GdCo2B2C in I4/mmm by PBEsol -> theoretical energy gap 0.0 eV
GdScSi in I4/mmm, (100) surface, 8.3 Å film by HSE06 -> theoretical energy gap 0.0 eV
Ca4Mg in I4/m, (110) face, 6.8 Å slab by r2SCAN -> theoretical energy gap 0.0 eV
IrNiSe4 in C2/m, sheet, 2 layers by HSEsol -> theoretical energy gap 0.0 eV
AcBi2Li2Rb in P-3m1, (11-20) face, 4.9 Å slab by HSE06 -> theoretical energy gap 1.2 eV
AlCuGe in F-43m, (110) face, 4.1 Å slab by PBEsol -> theoretical energy gap 0.0 eV
Mo2Nb3W in Imma, (001) face, 20.3 Å slab by PBEsol -> theoretical energy gap 0.0 eV
Sc2Zr2Ag in I4/mmm, (110) surface, 9.0 Å film by HSE06 -> theoretical energy gap 0.0 eV
TaIr5 in Cmmm, (010) surface, 5.8 Å film by HSE06 -> theoretical energy gap 0.0 eV
PtTe, thin (101)-oriented layer, film thickness ~14 Å by HSE06 (remark: doubtful) -> theoretical energy gap 0.5 eV
Br6Li2Ru in P-31m, atomically thin sheet, 1L by HSE06+D3(BJ) (remark: doubtful: the cells may be in different spin or electronic states, so their differences needn't come from the stated change) -> theoretical energy gap 1.5 eV
TaNb3B4 in Pm-3m by MS-PBEl -> theoretical energy gap 0.0 eV
Au5Cu3 in Amm2 by BEEF-vdW -> theoretical energy gap 0.0 eV
Ru4NiAl2Ge3 in Cm by PBEsol -> theoretical energy gap 0.0 eV
NbPtCu3Ni in R3m by MVS -> theoretical energy gap 0.0 eV
LaY6LuSi8 in Cm by HSE06 -> theoretical energy gap 0.0 eV
Se5SrY4 in C2/m, (110) face, 7.7 Å slab by rVV10 -> theoretical energy gap 0.0 eV
Ga3PdSc4 in P4/mmm, (110) face, 11.7 Å slab by HSE06 -> theoretical energy gap 0.0 eV
InSTi2 in R3m, (11-20) face, 6.7 Å slab by HSE06 -> theoretical energy gap 0.0 eV
AuPd3Sb6Sn2 in R-3, (0001) face, 3.8 Å slab by HSE06 -> theoretical energy gap 0.0 eV
BFe in Cmcm by HISS -> theoretical energy gap 0.0 eV [experimental value: BFe (Pnma): band gap = 0 eV (a metal, no gap)]
C4NbSi2W in P3m1, (11-20) face, 7.8 Å slab by PBEsol -> theoretical energy gap 0.0 eV
Ag3MgZn3 in P63/m, (10-10) face, 13.0 Å slab by PBEsol -> theoretical energy gap 0.0 eV
CuNbO3 in P-1, (010) surface, 9.0 Å film by PBEsol -> theoretical energy gap 1.2 eV [experimental value: bulk CuNbO3 (C2/m): band gap = 2.0 eV]